Simulation summary

Co3 Ga1 Ge1 Mn3 (P4mm, #99), uniaxial [001] strain of +1%
functional: DFT-PBEsol
net moment: 1.18 μB per atom

Fe3 Mn3 Pb2 (P-6m2, #187), constrained to the Mn₃Fe₃Sn₂ lattice
functional: DFT (LDA)
net moment: 1.30 μB per atom

Co1 Fe1 Mn1 Ni1 (Pmmm, #47), uniaxial [100] strain of +2%
functional: DFT (LDA)
net moment: 1.00 μB per atom
measured: unstrained Co1 Fe1 Mn1 Ni1 (fcc, Fm-3m): saturation moment per atom 0.19 μB (as-cast, not at 0 K)

Co3 Ru1 Si4 (R3, #146), uniaxial [1-100] strain of +1%
functional: revPBE
net moment: 0.11 μB per atom

Al2 Cr2 Hg1 O7 (C2/c, #15)
functional: PBE+U
net moment: 0.50 μB per atom

Co1 Fe1 Ga2 (P4/mmm, #123)
functional: DFT-PBE
net moment: 0.10 μB per atom

Mn6 N2 Pt1 Ru1 (P4/mmm, #123), under biaxial strain of +1.5% in the (001) plane, other dimensions fixed
functional: DFT-PBEsol
remark: doubtful
net moment: 1.11 μB per atom

KTiS2 (R-3m), +1.5% biaxial strain in the (11-20) plane
functional: DFT-PBE
net moment: 0.24 μB per atom

Ce1 O1 Rb1 Se1 (Pmm2, #25), (001) biaxial strain, ε = +2.4%
functional: DFT-PBEsol
net moment: 0.25 μB per atom

Fe3S4 (Fd-3m)
functional: DFT-PBE
net moment: 0.28 μB per atom
measured: saturation moment per atom 0.4843 μB (powder, 10 K, magnetometry)

Fe3 Mn1 Pd2 Pt2 (P4mm, #99), uniaxial [001] strain of -3.6%
functional: DFT-r2SCAN
net moment: 1.96 μB per atom

Co1 Cs2 F6 Na1 (Fm-3m, #225), uniaxial [111] strain of -1.5%
functional: DFT-PBE
net moment: 0.40 μB per atom

S4 V1 W1 (P-6m2, #187)
functional: LDA (VWN)
net moment: 0.00 μB per atom

beta-CrPO₄, (001) biaxial strain, ε = +1.5%
functional: DFT-r2SCAN
remark: not the ground state
net moment: 0.50 μB per atom

Cr1 Ni2 Ta2 V1 (Amm2, #38)
functional: DFT-PBE
net moment: 0.00 μB per atom

Fe1 Mg1 O2 (R-3m, #166), uniaxial [1-100] strain of +3%
functional: DFT (LDA)
net moment: 1.00 μB per atom

Eu1 Se1 Sr1 Te1 (R3m, #160)
functional: SCAN
net moment: 1.75 μB per atom

Fe2 Ni1 Ru1 (P4/mmm, #123), +3% uniaxial deformation along [001], cell otherwise fixed
functional: DFT-r2SCAN
net moment: 1.99 μB per atom

CoAg2Cu (P-6m2), -0.5% biaxial strain in the (0001) plane
functional: WC
net moment: 0.45 μB per atom

FeIrMn2 (Fm-3m)
functional: DFT (LDA)
net moment: 1.72 μB per atom

Cr1 N3 Nb1 Ti1 (P-3m1, #164), uniaxial [0001] strain of +1.2%
functional: rSCAN
net moment: 0.40 μB per atom

CdCrS2 (R3m)
functional: DFT-PBEsol
net moment: 1.00 μB per atom

Fe1 O6 Pb2 Tl2 (I4/mmm, #139)
functional: PBE+rVV10L+U
net moment: 0.35 μB per atom

A-site-ordered perovskite BaLaCo₂O₆ (P4/mmm, #123)
functional: AM05
remark: doubtful
net moment: 0.44 μB per atom
measured: saturation moment per atom 0.3 μB (5 K, SQUID magnetometry)

Fe5Co3Pd2 (P4/mmm)
functional: DFT (LDA)
net moment: 1.92 μB per atom

B4 La1 Ni3 O12 (R32, #155)
functional: DFT-r2SCAN
net moment: 0.15 μB per atom

Fe1 O1 (Fm-3m, #225), (001) biaxial strain, ε = -1%
functional: DFT (LDA)
net moment: 1.85 μB per atom

Br2 Co1, 2D slab, constrained to the CoCl₂ lattice
functional: DFT-HSE06
net moment: 1.00 μB per atom

Ba2 Ca1 O6 Os1 (Fm-3m, #225)
functional: revPBE
net moment: 0.20 μB per atom

Co2 Cu1 Ni1 (Pmm2, #25), +1.12% shear, axes [100] and [001]
functional: DFT-PBEsol
net moment: 1.00 μB per atom

Hf1 O8 Ti2 V1 (Pmmm, #47), uniaxial [001] strain of +2%
functional: DFT-PBE
net moment: 0.08 μB per atom

Co1 Fe3 (P4/mmm, #123), (001) biaxial strain, ε = +1.5%
functional: DFT-PBE
net moment: 2.32 μB per atom
measured: unstrained Co1 Fe3 (phase not stated): saturation moment per atom 2.5 μB (approximate peak value of Fe-Co alloys near this composition)